{"formula": "Fe2S3", "sg": "Cmc21", "xc": "r²SCAN+rVV10", "maximum atomic magnetic moment μ_max [Bohr magnetons]": 3.31, "magnetic polarization J [T]": 0.00, "energy of the lowest non-ferromagnetic order relative to the ferromagnetic state [meV per magnetic atom]": -573}
{"formula": "Na2In3Pb", "sg": "R-3m", "xc": "r2SCAN meta-GGA", "heat of formation [eV atom⁻¹]": -0.1}
{"formula": "MnV2O6", "sg": "P42/mnm", "xc": "r²SCAN+U", "volume [Å³ per atom]": 10, "expt.": "MnV2O6 (C2/m): volume 11.39 Å³/atom (diffraction)"}
{"formula": "SrB2Se4", "sg": "Cccm", "xc": "GGA-PBE", "net magnetization [Bohr magnetons per atom]": 0.0}
{"formula": "CoMnN2", "sg": "P-4m2", "xc": "r2SCAN meta-GGA", "net magnetization [Bohr magnetons per atom]": 0.0}
{"formula": "Lu2I2Br", "sg": "C2/m", "xc": "r²SCAN+D4", "remark": "the crystal is unstable", "decomposition energy for loss of solid I [eV per I atom]": 1.90}
{"formula": "ordered Rb0.5Li0.5AlSe2", "sg": "Pma2", "xc": "HSEsol", "net magnetization [Bohr magnetons per atom]": 0.0}
{"formula": "B1 LuSe", "xc": "r2SCAN meta-GGA", "shear modulus [GPa]": 32, "Young's modulus E [GPa]": 87}
{"formula": "SrRhP", "sg": "P63/mmc", "xc": "GGA-PBEsol", "net magnetization [Bohr magnetons per atom]": 0.0}
{"formula": "Rb2TlCuF6", "sg": "Fm-3m", "xc": "r2SCAN meta-GGA", "maximum atomic magnetic moment μ_max [Bohr magnetons]": 1.03, "magnetic polarization J [T]": 0.00, "energy of the lowest non-ferromagnetic order relative to the ferromagnetic state [meV per magnetic atom]": -93}
{"formula": "Li3FeN2", "sg": "Cm", "case": "anion: N", "xc": "r2SCAN meta-GGA", "hydrolysis energy (forming NH3) [eV per H₂O]": -2.33}
{"formula": "MnTe", "sg": "P4/nmm", "xc": "r2SCAN meta-GGA", "ρ [g/cm3]": 4.93, "energy relative to competing phases [meV per atom]": -171, "cohesive energy [eV atom⁻¹]": 3.36, "expt.": "MnTe (P63/mmc): cohesive energy 585 kJ/mol (heats of formation); MnTe (α, NiAs type, P63/mmc): density 6.14 g/cm³ (from older lattice constants, X-ray lattice constants)"}
{"formula": "B2 CsI", "xc": "a fit to the RPA's screening (on r²SCAN's bands)", "screening wave vector [Å⁻¹]": 1.17}
{"formula": "antiperovskite Ca3PN", "sg": "Pnma", "xc": "r²SCAN+rVV10", "ρ [g/cm3]": 2.66, "energy relative to competing phases [meV per atom]": -114, "cohesive energy [eV atom⁻¹]": 4.28}
{"formula": "RbReO4", "sg": "I41/a", "xc": "GGA-PBE", "calculated min. direct gap [eV]": 4.33}
{"formula": "ReNCl2", "sg": "Imm2", "xc": "rev-vdW-DF2", "volume [Å³ per atom]": 19}
{"formula": "CuSe2O5", "sg": "C2/c", "xc": "r²SCAN+rVV10", "volume [Å³ per atom]": 14, "expt.": "volume 13.97 Å³/atom (292 K, diffraction)"}
{"formula": "RbGe3As3", "sg": "Cmc21", "xc": "r2SCAN meta-GGA", "volume [Å³ per atom]": 28}
{"formula": "YAlTeO6", "sg": "P312", "xc": "an optimally tuned hybrid with spin-orbit coupling", "calculated band gap [eV]": 6.8}
{"formula": "K3FeF6", "sg": "R-3", "xc": "HSE06 hybrid DFT", "lowering of the HSE06 energy gap when all spins are set parallel [eV]": 0.10, "HSE06 band gap in the ferromagnetic state [eV]": 5.34}
{"formula": "CsTiO2", "sg": "P1", "xc": "HSE06 hybrid DFT", "maximum atomic magnetic moment μ_max [Bohr magnetons]": 0.76, "magnetic polarization J [T]": 0.00}
{"formula": "Cs2ThI3Cl3", "sg": "P31m", "xc": "HSE06 hybrid DFT", "calculated band gap [eV]": 4.8}
{"formula": "Co2B2O5", "sg": "P-1", "xc": "r²SCAN+U+rVV10", "net magnetization [Bohr magnetons per atom]": 0.0}
{"formula": "FeCo2Ir5", "sg": "C2/m", "xc": "r2SCAN meta-GGA", "energy of the lowest non-ferromagnetic order relative to the ferromagnetic state [meV per magnetic atom]": -63}
{"formula": "BaMg4GeSb2", "sg": "R3m", "xc": "HSEsol", "heat of formation [eV atom⁻¹]": -0.6}
{"formula": "Li3Si", "sg": "C2/m", "xc": "GGA-PBE", "heat of formation [eV atom⁻¹]": -0.2}
{"formula": "IrTeBr", "sg": "P3m1", "xc": "r²SCAN+D4", "heat of formation [eV atom⁻¹]": -0.3}
{"formula": "SrAs", "sg": "P-62m", "xc": "HSE06 hybrid DFT", "calculated band gap [eV]": 0.7}
{"formula": "TaOsIrSi", "sg": "C2/m", "xc": "r2SCAN meta-GGA", "net magnetization [Bohr magnetons per atom]": 0.0}
{"formula": "2H-CuFeO2", "xc": "GGA-PBE", "net magnetization [Bohr magnetons per atom]": 0.0, "expt.": "CuFeO2 (delafossite, rhombohedral, R-3m): saturation moment per atom 1.25 μB (powder, in a saturating field, 8 K, pulsed-field magnetization)"}
{"formula": "ReSi", "sg": "P213", "xc": "r2SCAN meta-GGA", "net magnetization [Bohr magnetons per atom]": 0.0}
{"formula": "ordered GdCu2Ge0.5Si1.5", "sg": "P4/mmm", "xc": "r²SCAN+rVV10", "volume [Å³ per atom]": 16}